Computed values

Compound, Space group, System, Method, Remark, Result, observed
PtSb2Te5, P-3m1, -, r2SCAN+rVV10, -, shear modulus 22 GPa; Young's modulus 55 GPa, -
Bi4Ti4O13Se, I-4, -, r2SCAN+rVV10, -, calculated least direct gap 2.07 eV, -
Cs2Pt3HfTe6, R-3m, -, r2SCAN+rVV10, -, formation energy -0.73 eV per atom, -
GdYCO2N2, P3m1, temperature: 300, "Boltzmann equation in PET-OMat, on a structure that the potential relaxed and DFT didn't", -, share of the lattice thermal conductivity that is tunnelling between modes at 300 K by the Boltzmann equation in a learned potential 3.33 %; share of the heat-carrying phonons' scattering that is by four-phonon collisions at 300 K by the Boltzmann equation in a learned potential 12.2 %; free path beyond which half of the heat is carried at 300 K by the Boltzmann equation in a learned potential 20.6 nm; lattice thermal conductivity along a at 300 K by the Boltzmann equation in a learned potential 6.30 W/(m K); lattice thermal conductivity along b at 300 K by the Boltzmann equation in a learned potential 6.30 W/(m K); lattice thermal conductivity along c at 300 K by the Boltzmann equation in a learned potential 3.96 W/(m K), -
ScMn, P4/mmm, "double counting: fixed, bands: r2scan, kelvin: 600, wavelength: 5000", r2SCAN+DMFT at 600 K with a fixed double counting, -, "paramagnet's gap in DMFT's optics 0.0 eV; reflectance at 5000 nm by DMFT 83 %; absorption coefficient at 5000 nm by DMFT 25.4 per μm; weight of the conductivity under 0.5 eV by DMFT, as a share of the bands' 49 %; solar absorptance of a flat surface by DMFT 43 %; daylight transmittance of a metal's 10 nm film by DMFT 28 %", -
wurtzite BeSe, -, -, r²SCAN, -, shear modulus 56 GPa; Young's modulus 136 GPa, -
Ti(TeO3)2, P21/c, (0 1 0) slab, r2SCAN+rVV10, -, surface energy 0.82 J/m², -
orthorhombic Bi2MoO6, -, -, "HSE06, with r2SCAN's spin-orbit correction", -, calculated band gap in the photodiode 3.20 eV, -
half-Heusler ScNiSb, -, temperature: 300, HSE, -, lattice thermal conductivity along c at 300 K by the Boltzmann equation in HSE06 14.43 W/(m K); rise in the lattice thermal conductivity in HSE06 at 300 K with one isotope of each element 3.5 %, "thermal conductivity 8.1 W/(m K) (295 K, measured total)"
Ni4B9N9Br8, P3m1, (10-12) slab, r2SCAN+rVV10, may be polar, surface energy 1.37 J/m², -
K3AlF6, R-3, -, "a learned potential, harmonic, on a structure that the potential relaxed and DFT didn't", -, "lowest optical phonon at Γ (negative if imaginary) by a learned potential 44 cm⁻¹; highest phonon at Γ without the LO shift by a learned potential 586 cm⁻¹; lowest phonon among the waves that double the cell (negative if imaginary) by a learned potential -30 cm⁻¹; most imaginary phonon (negative, or 0 if there is none) by a learned potential -30 cm⁻¹; top of the phonon spectrum by a learned potential 658 cm⁻¹", -
InSBr, Pbca, -, HSE06+D3, relaxed again to a c axis 18% shorter than its try's, "highest vibration at Γ, without the longitudinal shift, in HSE06 338 cm⁻¹; share of the strongest infrared line in the strength of all, in HSE06 38 %; strength of the strongest infrared line in HSE06 217 km/mol per formula unit; strength per volume of all the infrared lines in HSE06 6.87 km/mol per Å³; frequency of the strongest infrared line in HSE06 291 cm⁻¹", -
Lu3HfV3OsB16, Pm, -, HSE, -, volume 9.6 Å³ per atom, -
SrCu10O6, Pnna, temperature: 300, Boltzmann equation in r2SCAN+U, -, "mean lattice thermal conductivity at 300 K by the Boltzmann equation in r2SCAN+U 1.18 W/(m K); lattice thermal conductivity in its worst direction at 300 K by the Boltzmann equation in r2SCAN+U 0.96 W/(m K); ratio of the best direction's lattice thermal conductivity to the worst's at 300 K by the Boltzmann equation in r2SCAN+U 1.52; mean width of the phonons, as a share of their frequency, in r2SCAN+U at 300 K 3.1 %; share of the lattice thermal conductivity that is tunnelling between modes in r2SCAN+U at 300 K 32 %", -
Ge4Te3S, R-3m, "temperature: 600, bands: hse06, carriers: holes, doping: 19", r2SCAN's bands fitted to HSE06's (with spin-orbit coupling), -, "band gap of the bands used, in HSE06 with spin-orbit coupling 0.40 eV", -
CdGaAsS, Pca21, -, r2SCAN+rVV10, -, volume 23.6 Å³ per atom, -
Zn2PI, Pna21, temperature: 300, r2SCAN+rVV10, -, lattice thermal conductivity in its best direction at 300 K by the Boltzmann equation in r2SCAN 1.13 W/(m K); mean lattice thermal conductivity with one isotope of each element at 300 K by the Boltzmann equation in r2SCAN 1.06 W/(m K); share of the heat-carrying phonons' scattering that is by four-phonon collisions at 300 K by the Boltzmann equation in r2SCAN 22.2 %; free path beyond which half of the heat is carried at 300 K by the Boltzmann equation in r2SCAN 9.7 nm; lattice thermal conductivity along a at 300 K by the Boltzmann equation in r2SCAN 1.00 W/(m K); lattice thermal conductivity along b at 300 K by the Boltzmann equation in r2SCAN 1.01 W/(m K), -
Cs2CdSnSe4, C2/c, -, r2SCAN+rVV10, -, bulk modulus 22 GPa, -
NbTeS4, P21/c, -, r²SCAN, -, formation energy -0.58 eV per atom, -
MgTa4O11, C2, (1 1 0) slab, r²SCAN, -, surface energy 1.17 J/m², -
GdNiO3, Pnma, "gap: HSE06, wavelength: 633, thickness: 200", "r2SCAN+U with independent particles and HSE06's gap, at long wavelengths", -, long-wave refractive index by independent particles 3.60; long-wave birefringence by independent particles 0.112, -
BaMnAlF7, C2/c, -, r2SCAN+U, -, formation energy -3.75 eV per atom, -
ScAlN2, Pmc21, -, "r2SCAN, for one domain at 0 K", -, size of the longitudinal piezoelectric coefficient d along c 70.7 pC/N, -
Na4NiO3, C2/m, -, r2SCAN+U, -, volume 13.2 Å³ per atom, -
Pt8Te, I4/mmm, (112) surface, r2SCAN+rVV10, -, surface energy 1.41 J/m², -
Pb2TiVO6, I4mm, -, r2SCAN+U, -, volume 13.5 Å³ per atom, -
tetragonal Y2Ge2O7, -, -, r2SCAN+rVV10, -, bulk modulus 151 GPa, -
KYTe4, P4/nbm, "start: r²SCAN, carriers: electrons", "G₀W₀@r2SCAN, with spin-orbit coupling where it matters, at 300 K", -, density-of-states mass of the electrons by G0W0 3.44 mₑ, -
TlPF6, R-3, -, r2SCAN+rVV10, -, formation energy -2.74 eV per atom, -
Cu2Ge3O8, C2/m, -, "r2SCAN+U, with HSE06's ε∞", -, "highest vibration at Γ, with the longitudinal shift 756 cm⁻¹; static birefringence 0.45", -
Ti3Be7Si2, Cm, -, r²SCAN, -, density 3.40 g/cm³; cohesive energy 4.53 eV/atom; states at Fermi level 0.204 per eV per atom, -
KHf2V3O12, R-3c, temperature: 300, Boltzmann equation in r2SCAN+U, -, "mean width of the phonons, as a share of their frequency, in r2SCAN+U at 300 K 11.1 %", -